First-principles data

PBEsol run on Ca2MnNi4Ge3 (space group C222, orthorhombic), Y substitutional on Ca, substitution level 1/6 (remark: not the ground state) finished: lattice constant a = 5.583 Å, unit cell dimension b = 5.591 Å, length of lattice vector c = 10.01 Å, average distance from the impurity site to the 16 nearest atoms = 3.099 Å, ΔV_atom/V_atom = -0.353 %
r²SCAN run on KNaCdSnS4 (space group I-4, tetragonal), Au substitutional on Cd, substitution level 1/4 finished: lattice constant a = 7.011 Å, length of lattice vector c = 8.555 Å, average distance from the impurity site to the 4 nearest atoms = 2.466 Å, ΔV_atom/V_atom = -1.833 %
r²SCAN run on rhombohedral BiFeO3 (space group R3c) finished: lattice constant a = 5.578 Å, length of lattice vector c = 13.87 Å; vs experiment: a = 5.575, c = 13.865 Å (polycrystal, 300 K, time-of-flight neutron diffraction)
HSE06 run on Cs2CdPb (space group Cmcm, orthorhombic) finished: lattice constant a = 12.24 Å, unit cell dimension b = 8.957 Å, length of lattice vector c = 7.162 Å, density = 4.953 g/cc, mean NN distance = 3.497 Å, average nearest-neighbor distance around Cs (CN = 15) = 4.410 Å
r²SCAN run on Ag6Cu (space group R-3, rhombohedral) finished: lattice constant a = 7.566 Å, length of lattice vector c = 6.994 Å, density = 10.21 g/cc, mean NN distance = 2.793 Å, minimum atomic pair distance r_min = 2.786 Å
r²SCAN run on Y4InSe3 (space group I4/mmm, tetragonal) finished: lattice constant a = 5.891 Å, length of lattice vector c = 11.79 Å, density = 5.742 g/cc, mean NN distance = 2.936 Å, average nearest-neighbor distance around Se (CN = 6) = 2.943 Å
r²SCAN run on Ag2GeSbS4 (space group Pmn21, orthorhombic), Bi substitutional on Sb, substitution level 1/4 (remark: doubtful: the k-mesh, or the interpolation on it, may be too coarse) finished: lattice constant a = 9.781 Å, unit cell dimension b = 6.210 Å, length of lattice vector c = 6.013 Å, average distance from the impurity site to the 4 nearest atoms = 2.782 Å, ΔV_atom/V_atom = 1.129 %
r²SCAN run on Ba2Zn3In4Sn (space group P-4m2, tetragonal), Sr substitutional on Ba, Sr doping level: 10% finished: lattice constant a = 4.766 Å, length of lattice vector c = 11.69 Å, average distance from the impurity site to the 16 nearest atoms = 3.680 Å, ΔV_atom/V_atom = -0.663 %